Computed values

## CuAu-ordered Ga2SbAs in P-4m2
PET-OMat-S (machine-learned potential) results
volume: 26.9 Å³ per atom

## Ir2Co3 in Immm, (001) surface, 6.5 Å film
PET-OMat-S (machine-learned potential) results
surface energy σ: 2.57 J/m²

## K4ZnAs2 in R-3m
PBE0@PBE results
computed band gap E_g: 1.92 eV

## delafossite CuInO2 in R-3m, (11-20) surface, 8.4 Å film
r2SCAN results
CBM depth below vacuum: 4.02 eV

## orthorhombic FeB₄(010) surface, 5.3 Å thick layer
LDA results
remark: doubtful
DOS within ~0.2 eV of E_F: 0.483 states/eV per atom

## α-cristobalite SiO2 in P43212, (001) surface, 7.0 Å film
PBEsol results
computed min. direct gap: 3.572 eV
measured: bulk SiO2 (P42/mnm): optical gap 8.75 eV (single crystal, 290 K, optical absorption threshold)

## CoCu in C2/m
PBE results
DOS within ~0.2 eV of E_F: 0.831 states/eV per atom
mean Fermi velocity ⟨v_F⟩: 3.084 10⁵ m/s
spin polarization near the Fermi level: -59.78 %
largest single-site spin moment (m_max): 1.653 μB

## cadmoselite (CdSe), (101̄0) face, 14.8 Å thick layer
LDA results
IP: 5.79 eV
measured: CdSe (wurtzite, P63mc): ionisation energy 6.62 eV (photothreshold)

## MoSeTe in P-6m2, Sb substituting for Te, 1 in 8
PBE+D3(BJ) results
lattice constant a: 3.353 Å
c-axis length: 13.32 Å
⟨d_NN⟩ (dopant site, 3-fold coordination): 2.775 Å
relative change in volume per atom: -0.966 %

## KMo3Se3 in P63/m, S substituting for Se, 1 in 12
PBEsol results
ΔE_sub: -0.32 eV

## GaAlPSb in R3m, rhombohedral, Ge at the Sb position, 14.3% Ge substitution
PBEsol results
lattice constant a: 4.052 Å
c-axis length: 20.28 Å
⟨d_NN⟩ (dopant site, 4-fold coordination): 2.420 Å
relative change in volume per atom: -2.130 %

## monoclinic NiP₂ in C2/c, monoclinic
r2SCAN results
volume: 14.6 Å³ per atom
measured: volume 14.59 Å³/atom (diffraction)

## 1T-HfSe2 in P-3m1, sheet, 3 layers
r2SCAN+rVV10 results
IP: 5.89 eV

## NiAl2O4 in Fd-3m
r2SCAN results
remark: doubtful
DOS within ~0.4 eV of E_F: 0.416 states/eV per atom
spin polarization near the Fermi level: -100 %

## Al₄PSb₃ in I4̄2m, tetragonal
PBEsol results
volume: 26.8 Å³ per atom

## Ga₄P₃N in P4̄3m, cubic
PBE results
ΔE_mix vs. F4̄3m GaP and F4̄3m GaN: 150.0 meV atom⁻¹

## CaF2-type CoSi₂(111) surface, 9.2 Å thick layer
PBEsol results
work function Φ: 5.22 eV
measured: CoSi2 (Fm-3m): work function 4.4 eV

## A-Gd₂O₃
LDA results
lattice constant a: 3.679 Å
c-axis length: 5.750 Å

## SnSb₂Te₄ in R3̄m, rhombohedral, sheet, 2 monolayers
rev-vdW-DF2 results
CBM depth below vacuum: 4.52 eV

## Ni2GeSi in P21/m, (010) surface, 5.1 Å film
PBEsol results
remark: doubtful: it includes the strain energy of another functional's geometry
surface energy σ: 1.79 J/m²

## Al4PAs2Sb in R3m, (11-20) surface, 6.1 Å film
r2SCAN results
CBM depth below vacuum: 5.09 eV

## Be₃Zn₃S₄Se₂(010) surface in Cm, monoclinic, 16.8 Å thick layer
HSE06@PBE results
computed min. direct gap: 3.950 eV

## HfZr₂W₃N₆ in P3, trigonal
PBEsol results
DOS within ~0.4 eV of E_F: 0.149 states/eV per atom
ΔE_mix vs. P3 ZrWN₂ and P3 HfWN₂: 5.406 meV atom⁻¹

## RuSeTe(100) surface in Pmn2₁, orthorhombic, 5.9 Å thick layer
PBE results
surface energy σ: 1.10 J/m²